According to rev-vdW-DF2, monoclinic ordered WS1.75Se0.25 [Pm, no. 6] (+1% strain along [010], no Poisson relaxation) (remark: doubtful) has an electron effective mass m* of 0.63 m_0.

According to DFT-PBE, InGaAl2O6 [R3] (-0.8% biaxial strain in the (0001) plane) has a lattice parameter along the a axis of 5.029 Å, a lattice constant c of 13.56 Å, a density of 5.610 g/cm³, an average nearest-neighbor distance of 1.918 Å, a shortest O–neighbor distance in the first coordination shell of 1.879 Å and a longest O–neighbour distance in the first coordination sphere of 2.089 Å.

At the r2SCAN+D4 level, BiSbSTe2 [R3m] (+2% biaxial strain in the (0001) plane, other dimensions held) shows an electron effective mass m* of 0.24 m_0.

According to DFT-PBE, orthorhombic Mn3 Sb2 Ta3 [Pmm2, no. 25] has an atomic volume of 16.7 Å³ per atom.

According to DFT-PBE, Cu5NiO8 [R-3m] has a net spin moment of 0.27 μB per atom.

According to PET-OMat-S (machine-learned potential), lonsdaleite (carbon) has an atomic volume of 5.7 Å³ per atom. Experiment gives C (P63/mmc) a volume of 5.66 Å³/atom (diffraction).

At the DFT (r2SCAN) level, Hf2Au3Ga3 [Amm2] shows a calculated E_gap of 0.00 eV.

At the SevenNet-0 (machine-learned potential) level, monoclinic Ag1 Cu2 Ni1 [P2, no. 3] shows a wavenumber of the lowest-lying optical phonon at the Brillouin zone centre (negative if imaginary) of 49.29 cm^-1.

At the DFT-PBEsol level, trigonal C1 In2 S1 [P3m1, no. 156] shows an average nearest-neighbor distance of 2.269 Å, a lattice parameter along the a axis of 3.790 Å, a lattice constant c of 6.622 Å and an average distance from the In site to the atoms in its nearest-neighbour shell of 2.209 Å.

At the TPSS level, 2H-aluminum nitride (-1.2% axial strain in the [0001] direction) shows a calculated Eg (direct) of 4.258 eV. Experiment gives unstrained AlN (P63mc) a band gap of 6.1 eV (direct).

According to GW (G0W0@PBE), H [I4/mmm] has a calculated E_gap of 14.73 eV. In experiments on H2 (solid, P63/mmc), the band gap is 15.0 eV (solid molecular hydrogen).

According to SevenNet-0 (machine-learned potential), rhombohedral Bi1 O6 Sn2 Ta1 [R-3, no. 148] has a formation enthalpy of -1.74 eV per atom.

According to DFT-PBE, tetragonal Co1 Er1 Ga5 [P4/mmm, no. 123] has an electronic DOS in a window of about ±0.2 eV centered on the Fermi energy of 0.842 states/eV per atom, a spin polarisation of the electronic states near the Fermi level of -63.30 % and a maximum local spin moment of 2.542 μ_B.

According to PBE+D3(BJ), tetradymite-type Sb2SeTe2 [R-3m, no. 166] has a formation enthalpy of -0.20 eV per atom.

According to SevenNet-0 (machine-learned potential), monoclinic As2 Ga8 P3 Sb3 [Pm, no. 6] (remark: without LO-TO splitting) has a highest Γ-point phonon frequency of 316 cm^-1.

According to MACE-MPA-0 (machine-learned potential), TaWRu2 [Pmmm] has an atomic volume of 15.6 Å³ per atom.

At the DFT-PBE level, cubic O6 Pb2 Ru1 Ta1 [Fm-3m, no. 225] (-1% equibiaxial strain in (111)) shows a lattice parameter along the a axis of 8.048 Å, a density of 10.10 g/cm³, an average nearest-neighbor distance of 2.165 Å, a shortest Pb–neighbor distance in the first coordination shell of 2.824 Å, a longest Pb–neighbour distance in the first coordination sphere of 2.890 Å and an ε⊥ (normal to the (111) plane) of 1.257 %.

At the EAM (force field) level, rhombohedral Co1 Cu3 [R-3m, no. 166] shows an incompressibility of 134 GPa.

At the PET-OMat-S (machine-learned potential) level, Fe2CoPt [Pmmm] shows a polycrystalline shear modulus in the Voigt-Reuss-Hill approximation of 55.89 GPa, a Young's modulus E in the Hill approximation of 152.4 GPa, a Poisson's ratio (Voigt–Reuss–Hill average) of 0.364, a longitudinal sound velocity vl (polycrystalline) of 4.681 km s⁻¹, a S-wave velocity of the polycrystalline material of 2.166 km s⁻¹ and a Debye temperature derived from elastic moduli of 311.0 K.

According to DFT-PBE, ZB indium phosphide (+1% equibiaxial strain in (001)) has an atomic volume of 26.8 Å³ per atom. When unstrained InP (F-43m) is measured, the volume is 25.27 Å³/atom (diffraction).

At the DFT (LDA) level, MoSSe [P-3m1] shows a C33 of 39.80 GPa, a C44 of 12.12 GPa and a Poisson's ratio (Voigt–Reuss–Hill average) of 0.246.

According to DFT-PBE, monoclinic Si4 V1 W1 [C2/m, no. 12] (+1% equibiaxial strain in (001)) has an electronic DOS in a window of about ±0.2 eV centered on the Fermi energy of 0.338 states/eV per atom, a strain-induced change in total energy of 3.342 meV atom⁻¹ and an average in-plane stress (tensile positive) of 4.079 GPa.

At the DFT-PBE level, FeTi2CSn [P4/mmm] (on the lattice of FeMn2CSn) shows an average nearest-neighbor distance of 2.101 Å and an avg. NN distance at the Ti site (2 neighbors) of 1.938 Å.

At the DFT-PBEsol level, trigonal ordered Sn0.375Si0.125Ge0.5 [P3m1, no. 156] shows an electronic DOS in a window of about ±0.2 eV centered on the Fermi energy of 0.184 states/eV per atom.

According to DFT-PBEsol, orthorhombic Hf1 O6 Sr2 Zr1 [Pmm2, no. 25] (in the Sr2HfTiO6 lattice) has an average nearest-neighbor distance of 2.119 Å and an avg. NN distance at the Zr site (6 neighbors) of 2.015 Å.

At the DFT-PBEsol level, rhombohedral Ni2 O1 Se1 [R-3m, no. 166] shows an electronic DOS in a window of about ±0.2 eV centered on the Fermi energy of 0.755 states/eV per atom and an avg. Fermi velocity vF of 2.991 10⁵ m/s.

At the DFT (r2SCAN) level, monoclinic ordered In0.25Al0.75As [P2/m, no. 10] (pressure: 5 GPa) shows a lattice parameter along the a axis of 6.075 Å, a lattice parameter b of 3.730 Å, a lattice constant c of 6.522 Å, a density of 5.568 g/cm³, an average nearest-neighbor distance of 2.583 Å and a shortest As–neighbor distance in the first coordination shell of 2.525 Å.

According to PBE+D3(BJ), trigonal ordered Ge0.75Sn0.25C [P3m1, no. 156] has a density of 5.045 g/cm³, an average nearest-neighbor distance of 1.957 Å, a lattice parameter along the a axis of 3.295 Å, a lattice constant c of 13.46 Å and an avg. NN distance at the Sn site (3 neighbors) of 2.084 Å.

According to PET-OMat-S (machine-learned potential), tetragonal Bi1 O2 Tb2 [I4/mmm, no. 139] ((100)-plane biaxial strain: +3%, cell clamped out of plane) has a strain-induced change in total energy of 16.29 meV atom⁻¹ and an average in-plane stress (tensile positive) of 3.991 GPa.

According to PBE+U, orthorhombic Co1 F5 In1 [Cmcm, no. 63] has an atomic volume of 15.3 Å³ per atom.

At the RPBE level, chalcopyrite copper gallium diselenide shows an atomic volume of 24.6 Å³ per atom. In the lab, it shows a volume of 21.76 Å³/atom (293 K, diffraction).

At the DFT-PBE level, B3 aluminum antimonide shows a Poisson's ratio (Voigt–Reuss–Hill average) of 0.255, a Vickers hardness predicted by an empirical model of 4.388 GPa, a longitudinal sound velocity vl (polycrystalline) of 4.640 km s⁻¹, a S-wave velocity of the polycrystalline material of 2.661 km s⁻¹ and a Debye temperature derived from elastic moduli of 282.9 K. When AlSb (F-43m) is measured, the Poisson's ratio is 0.26 (polycrystal, 298 K), the Knoop hardness is 4 GPa, the longitudinal speed of sound is 4.85 km/s (298 K), the transverse speed of sound is 2.84 km/s and the Debye temperature is 292 K.